Computed values

Crystal & Space group & System & Method & Result & observed \\
\hline
Ti$_3$NbN$_4$ & P6$_3$/mmc & spin-orbit: if heavy & isotropic Eliashberg theory in r2SCAN & superconducting temperature by isotropic Eliashberg theory 17.0 K & - \\
hexagonal CdTe & - & - & DFT-r2SCAN & volume 35.3 Å³ per atom & CdTe (F-43m): volume 34.01 Å³/atom (diffraction) \\
PdBe$_2$ & P6$_3$/mmc & - & DFT-r2SCAN & formation energy -0.41 eV per atom & - \\
GdTiMoO$_6$ & P2$_1$/c & - & r2SCAN+U & volume 11.8 Å³ per atom & - \\
MnTcO$_3$ & Pnma & - & r2SCAN+U & formation energy -1.87 eV per atom & - \\
Pb$_2$CdMnS$_2$Br$_4$ & C2/m & - & r2SCAN+U+rVV10 & magnetic moment 0.00 μB per atom & - \\
PdSnTe & P2$_1$3 & - & r2SCAN+rVV10 & shear modulus 36 GPa; Young's modulus 95 GPa & - \\
Cu$_2$Ta$_4$O$_{11}$ & P2$_1$/c & - & r2SCAN+U & magnetic moment 0.00 μB per atom & - \\
Li$_2$NiO$_3$ & C2/m & temperature: 300 & Boltzmann equation in r2SCAN+U & mean lattice thermal conductivity in r2SCAN+U at 300 K 11.9 W/(m K); lattice thermal conductivity in its worst direction at 300 K by the Boltzmann equation in r2SCAN+U 7.31 W/(m K); ratio of the best direction's lattice thermal conductivity to the worst's at 300 K by the Boltzmann equation in r2SCAN+U 2.02; mean width of the phonons, as a share of their frequency, at 300 K by the Boltzmann equation in r2SCAN+U 2.17 %; share of the lattice thermal conductivity that is tunnelling between modes at 300 K by the Boltzmann equation in r2SCAN+U 4.89 % & - \\
Pr$_2$CdSn$_4$ & Pnma & - & DFT-r2SCAN & formation energy -0.55 eV per atom & - \\
chalcopyrite BeCN$_2$ & - & - & DFT-HSE06 & formation energy -0.44 eV per atom & - \\
Rb$_2$K$_2$CuCdSnAs & Pmma & - & DFT-r2SCAN & density 3.63 g/cm³; cohesive energy 2.10 eV/atom & - \\
Pd3SnO8 & P2/m & - & DFT-r2SCAN & density 6.18 g/cm³; energy above competing phases 37 meV/atom; cohesive energy 3.96 eV/atom & - \\
CdAlSbSe & R3m & temperature: 300 & Boltzmann equation in PET-MAD, on a structure that the potential relaxed and DFT didn't & share of the lattice thermal conductivity that is tunnelling between modes at 300 K by the Boltzmann equation in a learned potential 0.74 %; share of the heat-carrying phonons' scattering that is by four-phonon collisions at 300 K by the Boltzmann equation in a learned potential 19.3 %; free path beyond which half of the heat is carried at 300 K by the Boltzmann equation in a learned potential 61.6 nm; lattice thermal conductivity along a at 300 K by the Boltzmann equation in a learned potential 8.37 W/(m K); lattice thermal conductivity along b at 300 K by the Boltzmann equation in a learned potential 8.37 W/(m K); lattice thermal conductivity along c at 300 K by the Boltzmann equation in a learned potential 6.25 W/(m K) & - \\
ZnAl$_2$SnAs$_4$ & I-4 & - & DFT-HSE06 & calculated band gap 1.50 eV & - \\
Cs2AgIn3Te6 & C2/c & - & r2SCANh & formation energy -0.80 eV per atom & - \\